Calculated properties

PBEsol+D3 gives orthorhombic La2 Mg1 O5 Sr1 (Immm, orthorhombic) a volume of 14.7 Å³/atom.
r2SCAN+rVV10 predicts that trigonal Hf1 Nb1 S3 Te1 (P3m1, trigonal) (+0.75% uniaxial strain along [1-100]) has a volume of 22.7 Å³/atom.
r²SCAN predicts that tetragonal Cs4 Li1 O2 Rb1 Se1 (P4/mmm, tetragonal) has a volume of 35.2 Å³/atom.
PBEsol gives monoclinic Mg2 Mo1 O5 (C2, monoclinic) a volume of 12.0 Å³/atom.
PET-OMAD-S (machine-learned potential) gives tetragonal Fe3 Si2 W1 (P4/mmm, tetragonal) (at 3 GPa) a volume of 10.9 Å³/atom.
MACE-MPA-0 (machine-learned potential) gives orthorhombic Au2 V1 (Cmcm, orthorhombic) (+2.4% biaxial strain in the (010) plane) a volume of 17.3 Å³/atom. Experimentally, unstrained Au2 V1 (Cmcm) has a volume of 15.93 Å³/atom (diffraction).
PET-OMAD-S (machine-learned potential) predicts that Cs2NaSbF6 (Fm-3m) has a volume of 18.7 Å³/atom.
LDA predicts that fluorite-type AuAl₂ has a volume of 17.6 Å³/atom. In the lab, AuAl2 (Fm-3m) shows a volume of 18.00 Å³/atom (diffraction).
PET-MAD-S 1.6 (machine-learned potential) gives hexagonal Al1 Fe1 Ga1 Ta6 (P-6, hexagonal) (+1% uniaxial strain along [0001]) a volume of 16.6 Å³/atom.
HSE06+D3 predicts that Ne (Im-3m) (remark: doubtful: two programs disagree under rVV10) has a volume of 18.1 Å³/atom.
r²SCAN gives monoclinic Ag2 Al2 S3 Te1 (C2, monoclinic) a volume of 23.3 Å³/atom.
r²SCAN gives simple cubic Bi a volume of 34.5 Å³/atom. When Bi (R-3m) is measured, the volume is 34.99 Å³/atom (4 K, diffraction).
r2SCAN+rVV10 predicts that orthorhombic Co2 Cr1 (Cmcm, orthorhombic) has a volume of 10.2 Å³/atom.
SevenNet-l3i5 (machine-learned potential) predicts that rhombohedral Hg1 O8 Pd4 (R-3m, rhombohedral) has a volume of 15.4 Å³/atom.
r2SCAN+D3(BJ) predicts that monoclinic C₄H₃Cl₂NS (P2₁/c, monoclinic) (at 1.5 GPa) has a volume of 12.9 Å³/atom. Measurements on C4H3Cl2NS (P21/c) at ambient pressure find a volume of 15.05 Å³/atom (293 K, diffraction).
rev-vdW-DF2 predicts that trigonal Ag2 Ca1 Sn2 Y1 (P-3m1, trigonal) has a volume of 24.9 Å³/atom.
r²SCAN predicts that rhombohedral Pd1 Pt2 Si4 (R-3m, rhombohedral) (-2.4% biaxial strain in the (0001) plane) has a volume of 15.4 Å³/atom.
PET-MAD-S 1.6 (machine-learned potential) gives Fr2NiF6 (Fm-3m) (+1.5% biaxial strain in the (001) plane) a volume of 20.1 Å³/atom.
PBEsol predicts that tetragonal Hg1 Se1 Sn4 Te4 (I4mm, tetragonal) has a volume of 29.4 Å³/atom.
HSE06+D3 gives α-CF4 (C2/c) (at 6 GPa) a volume of 9.9 Å³/atom. Experiment gives CF4 (C2/c) at ambient pressure a volume of 13.32 Å³/atom (diffraction).
HSE06 predicts that tetragonal B4 C4 Ca1 Sr1 (P4/mcc, tetragonal) has a volume of 11.3 Å³/atom.
LDA predicts that monoclinic S1 Se5 Si5 (Cm, monoclinic) has a volume of 19.9 Å³/atom.
r²SCAN predicts that orthorhombic Ta1 W3 (Immm, orthorhombic) (-1.5% biaxial strain in the (100) plane) has a volume of 16.1 Å³/atom.
r²SCAN gives Pb3SnSeTe2S (Pmm2) (Pmm2 order with 62% unlike pairs) a volume of 32.1 Å³/atom.
r²SCAN gives rhombohedral N2 Sr1 Zr1 (R-3m, rhombohedral) a volume of 14.6 Å³/atom.
r²SCAN gives trigonal Al2 Co1 Cu1 Ni1 (P3m1, trigonal) (at 3 GPa) a volume of 12.7 Å³/atom.
r²SCAN predicts that orthorhombic C2 Hf1 N5 Nb6 (Imm2, orthorhombic) (at 12 GPa) has a volume of 10.7 Å³/atom.
r²SCAN gives Al3NiCu2 (P4mm) a volume of 12.6 Å³/atom.
r²SCAN predicts that cubic BaTiO₃ (Pm-3m, cubic) (-2.4% biaxial strain in the (001) plane) has a volume of 12.4 Å³/atom. In experiments on unstrained BaTiO3 (Pm-3m), the volume is 12.86 Å³/atom (diffraction).
PBEsol gives V3MnIr4 (Cmmm) a volume of 13.3 Å³/atom.
LDA predicts that W3Ir2Ni (P4/mmm) has a volume of 13.9 Å³/atom.
PET-MAD-S 1.6 (machine-learned potential) gives monoclinic N6 Sc1 Ti5 (C2/m, monoclinic) a volume of 9.8 Å³/atom.